First-principles data

r²SCAN+rVV10 gives Cs6SbOBr in F-43m a density of 4.53 g/cm³, an energy above competing phases of 20 meV/atom and a cohesive energy of 2.42 eV/atom.
r²SCAN+rVV10 predicts that LaCuO2Br in Cmcm has a volume of 18.8 Å³ per atom.
r²SCAN predicts that NbTcO4 in P21 has a density of 6.26 g/cm³, an energy above competing phases of 0 meV/atom and a cohesive energy of 6.32 eV/atom.
GGA-PBE predicts that YMgSi in Pnma has a volume of 21.6 Å³ per atom.
r²SCAN gives Mn2Co2B in Ibam a density of 7.36 g/cm³, a cohesive energy of 4.58 eV/atom and a states at Fermi level of 0.44 per eV per atom.
r²SCAN+U fit to orders, Monte Carlo gives chromium(III) oxychloride in Pmmn (transition: Curie) a Curie temperature by the fit to orders of 61 K.
r²SCAN+rVV10 predicts that PdS2Br6 in C2 has a density of 3.81 g/cm³, an energy above competing phases of 69 meV/atom and a cohesive energy of 2.28 eV/atom.
PBE0 with 45% exact exchange predicts that B1 cesium fluoride (share: 45) has a band gap by PBE0 with 45% exact exchange of 10.21 eV. Experiment gives it a band gap of 9.9 eV.
GGA-PBE gives VCrP in P4/nmm (no spin) a volume of 12.2 Å³ per atom.
r²SCAN gives Na9Sm6NbO16 in P2/m (remark: 4f levels left out) a calculated least direct gap of 4.18 eV.
r²SCAN+rVV10 predicts that Rb2WO4 in C2/m has a shear modulus of 10 GPa and a Young's modulus of 28 GPa.
GGA-PBE gives Ca2CuO3 in Immm a density of 4.15 g/cm³, an energy above competing phases of 2 meV/atom and a cohesive energy of 4.95 eV/atom. In the lab, it shows a density of 4.28 g/cm³ (single crystal, directly measured density).